{"formula": "rock-salt RbF", "xc": "GGA-PBE", "cell volume per atom [A^3/atom]": 23.7, "measured": "volume = 22.43 Å³/atom (diffraction)"}
{"formula": "GdAs", "sg": "Fm-3m", "xc": "rev-vdW-DF2", "cell volume per atom [A^3/atom]": 25.1, "measured": "volume = 25.08 Å³/atom (diffraction)"}
{"formula": "ZrCa3Si2O9", "sg": "P21/c", "xc": "revPBE+D3", "cell volume per atom [A^3/atom]": 13.1, "measured": "volume = 13.05 Å³/atom (diffraction)"}
{"formula": "orpiment (As2S3)", "xc": "GGA-PBEsol", "cell volume per atom [A^3/atom]": 22.1, "measured": "volume = 23.38 Å³/atom (diffraction)"}
{"formula": "HgCs2Cl4", "sg": "Pnma", "xc": "SCAN", "cell volume per atom [A^3/atom]": 35.6, "measured": "volume = 35.76 Å³/atom (295 K, diffraction)"}
{"formula": "MoOCl2", "sg": "C2/m", "xc": "r²SCAN+rVV10", "cell volume per atom [A^3/atom]": 18.9}
{"formula": "Cs", "sg": "Fm-3m", "xc": "rVV10", "cell volume per atom [A^3/atom]": 101.3, "measured": "Cs (Im-3m): volume = 111.66 Å³/atom (78 K, diffraction)"}
{"formula": "Ta2NiBa3O9", "sg": "P-3m1", "xc": "HSEsol", "cell volume per atom [A^3/atom]": 13.2, "measured": "volume = 13.53 Å³/atom (diffraction)"}
{"formula": "beta-YF3", "xc": "HSEsol", "cell volume per atom [A^3/atom]": 11.7, "measured": "volume = 11.96 Å³/atom (diffraction)"}
{"formula": "SrO2H2", "sg": "Pnma", "xc": "B3LYP", "cell volume per atom [A^3/atom]": 12.4}
{"formula": "SnMgSrSe4", "sg": "Fdd2", "xc": "r²SCAN", "cell volume per atom [A^3/atom]": 29.2, "measured": "volume = 28.47 Å³/atom (293 K, diffraction)"}
{"formula": "CsHoZnTe3", "sg": "Cmcm", "xc": "revTPSS", "cell volume per atom [A^3/atom]": 36.1, "measured": "volume = 35.31 Å³/atom (153 K, diffraction)"}
{"formula": "ScCl3", "sg": "R-3", "xc": "GGA-PBEsol", "cell volume per atom [A^3/atom]": 27.6, "measured": "volume = 26.11 Å³/atom (293 K, diffraction)"}
{"formula": "6H-B NiBa3Sb2O9", "xc": "HSE", "cell volume per atom [A^3/atom]": 13.9, "measured": "volume = 14.15 Å³/atom (diffraction)"}
{"formula": "cooperite (PtS)", "xc": "BLYP", "cell volume per atom [A^3/atom]": 20.2, "measured": "volume = 18.36 Å³/atom (diffraction)"}
{"formula": "AuSe", "sg": "C2/m", "xc": "PBE0", "cell volume per atom [A^3/atom]": 27.7, "measured": "volume = 23.02 Å³/atom (diffraction)"}
{"formula": "alpha-Ta5Si3", "xc": "r²SCAN+D4", "cell volume per atom [A^3/atom]": 15.7, "measured": "volume = 15.76 Å³/atom (diffraction)"}
{"formula": "akimotoite (MgSiO3)", "sg": "R-3", "xc": "B3LYP", "cell volume per atom [A^3/atom]": 8.9, "measured": "volume = 8.75 Å³/atom (diffraction)"}
{"formula": "Ti5Ge3", "sg": "P63/mcm", "xc": "r²SCANh", "cell volume per atom [A^3/atom]": 15.9, "measured": "volume = 16.06 Å³/atom (diffraction)"}
{"formula": "scheelite-type WSrO4", "xc": "HSEsol", "cell volume per atom [A^3/atom]": 14.2}
{"formula": "C15 Ir2Y", "xc": "HSE", "cell volume per atom [A^3/atom]": 17.7, "measured": "volume = 17.58 Å³/atom (diffraction)"}
{"formula": "α-SnS", "xc": "HSE06+D3", "cell volume per atom [A^3/atom]": 23.1, "measured": "volume = 24.54 Å³/atom (diffraction)"}
{"formula": "AlHfAu2", "sg": "Fm-3m", "xc": "PET-OMat (a learned potential that was trained on PBE), at its own relaxed structure and not DFT's", "cell volume per atom [A^3/atom]": 18.0}
{"formula": "spinel ZnFe2O4", "sg": "Fd-3m", "xc": "BEEF-vdW", "cell volume per atom [A^3/atom]": 11.2, "measured": "volume = 10.74 Å³/atom (diffraction)"}
{"formula": "perovskite KNiF3", "sg": "Pm-3m", "xc": "PBEsol, at 300 K with vibrations, on the crystal relaxed again in that", "cell volume per atom [A^3/atom]": 12.8}
{"formula": "Ag5SbS4", "sg": "Cmc21", "xc": "LAK", "cell volume per atom [A^3/atom]": 23.5, "measured": "volume = 21.06 Å³/atom (diffraction)"}
{"formula": "C1b NiMnSb", "xc": "r²SCAN", "cell volume per atom [A^3/atom]": 17.1, "measured": "volume = 17.16 Å³/atom (diffraction)"}
{"formula": "CsCl-type AuTm", "xc": "B3LYP", "cell volume per atom [A^3/atom]": 23.0, "measured": "volume = 21.73 Å³/atom (diffraction)"}
{"formula": "SbTeI", "sg": "C2/m", "xc": "HSEsol", "cell volume per atom [A^3/atom]": 34.9, "measured": "volume = 34.63 Å³/atom (diffraction)"}
{"formula": "AlVTe2O8", "sg": "P21/c", "xc": "vdW-DF2", "cell volume per atom [A^3/atom]": 14.1, "measured": "volume = 13.05 Å³/atom (298 K, diffraction)"}
{"formula": "Ga3SmK3B12S12I", "sg": "P6322", "xc": "r²SCAN-L", "cell volume per atom [A^3/atom]": 21.0, "measured": "volume = 21.05 Å³/atom (293 K, diffraction)"}
{"formula": "L21 AlHfPd2", "xc": "revPBE", "cell volume per atom [A^3/atom]": 16.9}